First-principles data

## zinc blende SnGe
optB88-vdW results
remark: doubtful: it includes the strain energy of another functional's geometry
formation enthalpy: 0.04 eV atom⁻¹

## VPt3Se8 (P-3m1), sheet, 1 layer
PBE+D3(BJ) results
formation enthalpy: -0.23 eV atom⁻¹

## Co4HfZrGe4 (Cmmm)
DFT (PBE) results
formation enthalpy: -0.45 eV atom⁻¹

## 3R-NbS2 (R3m), sheet, 1 layer
DFT-LDA results
remark: doubtful: it includes the strain energy of another functional's geometry
formation enthalpy: -1.18 eV atom⁻¹

## ScGe2SbTe5 (P3m1)
DFT (PBEsol) results
remark: doubtful: it includes the strain energy of another functional's geometry
formation enthalpy: -0.40 eV atom⁻¹

## Hf9Ta3In10 (C2/m)
DFT (PBE) results
formation enthalpy: -0.06 eV atom⁻¹

## MoGeSi (Cmcm)
DFT (PBE) results
formation enthalpy: -0.30 eV atom⁻¹

## PtFeNi6 (Fm-3m)
PET-OMat-S (machine-learned potential) results
formation enthalpy: -0.07 eV atom⁻¹

## IrNi2Cu (Pmmm)
DFT (PBEsol) results
formation enthalpy: 0.05 eV atom⁻¹

## Ga2HfZrP4F2 (Imm2)
DFT (PBEsol) results
formation enthalpy: -0.99 eV atom⁻¹

## NiAs-type CrSb
DFT (PBEsol) results
formation enthalpy: 0.15 eV atom⁻¹
expt.: formation enthalpy = -6 kJ/mol (give or take 0.028, at 298 K, by direct synthesis calorimetry)

## YScGa2O6 (R3)
revPBE results
formation enthalpy: -2.45 eV atom⁻¹

## In4SbAsP2 (P-42m)
PET-OMat-S (machine-learned potential) results
formation enthalpy: -0.17 eV atom⁻¹

## TiNbRu2 (Fm-3m)
PET-OMat-S (machine-learned potential) results
formation enthalpy: -0.45 eV atom⁻¹

## orthorhombic Cu2GeSe3 (Imm2)
DFT (PBEsol) results
formation enthalpy: -0.23 eV atom⁻¹
expt.: formation enthalpy = -173.9 kJ/mol (298 K, EMF)

## Ti4PdPt3Si4 (P-43m)
AM05 results
remark: doubtful: it includes the strain energy of another functional's geometry
formation enthalpy: -0.88 eV atom⁻¹

## AgAu4CuSn6 (R3)
LAK results
remark: doubtful: it includes the strain energy of another functional's geometry
formation enthalpy: 0.09 eV atom⁻¹

## W2Ta2S3TeSe4 (P3m1)
rVV10 results
formation enthalpy: -0.65 eV atom⁻¹

## TaW2Si6 (C2/m)
r2SCAN+SOC results
remark: doubtful: it includes the strain energy of another functional's geometry
formation enthalpy: -0.32 eV atom⁻¹

## Rb2PtI6 (Fm-3m)
DFT (PBEsol) results
formation enthalpy: -0.99 eV atom⁻¹

## MgSn3O4 (P21/m)
WC results
formation enthalpy: -1.61 eV atom⁻¹

## Ta2WCN2 (Amm2)
DFT (PBEsol) results
formation enthalpy: -0.95 eV atom⁻¹

## Nb2WVO8 (Cmm2)
r2SCAN meta-GGA results
remark: not the ground state; doubtful: it includes the strain energy of another functional's geometry
formation enthalpy: -2.62 eV atom⁻¹

## InGa2Al3As5P (Cm)
PET-OMat-S (machine-learned potential) results
formation enthalpy: -0.39 eV atom⁻¹

## Hf4CN3 (Pm-3m)
r2SCAN+rVV10 results
remark: doubtful: it includes the strain energy of another functional's geometry
formation enthalpy: -1.89 eV atom⁻¹

## TiSnSe (P3m1)
MACE-MPA-0 (machine-learned potential) results
formation enthalpy: -0.54 eV atom⁻¹

## Ag3LiCd2 (P-3m1)
MS2 results
remark: doubtful: it includes the strain energy of another functional's geometry
formation enthalpy: -0.14 eV atom⁻¹

## Ti3TaNbRu5 (Pm)
rSCAN results
remark: doubtful: it includes the strain energy of another functional's geometry
formation enthalpy: -0.61 eV atom⁻¹

## Na3SbS4 (I-43m)
PBE+D4 results
formation enthalpy: -0.82 eV atom⁻¹

## 3R-MoSSe (R3m), sheet, 1 layer
PBE+D3(BJ) results
formation enthalpy: -0.74 eV atom⁻¹

## HfTi4S5Se5 (P3m1)
SCAN results
remark: doubtful: it includes the strain energy of another functional's geometry
formation enthalpy: -1.43 eV atom⁻¹

## Ba2Sc4HfZrO12 (Pm)
MACE-MPA-0 (machine-learned potential) results
formation enthalpy: -3.41 eV atom⁻¹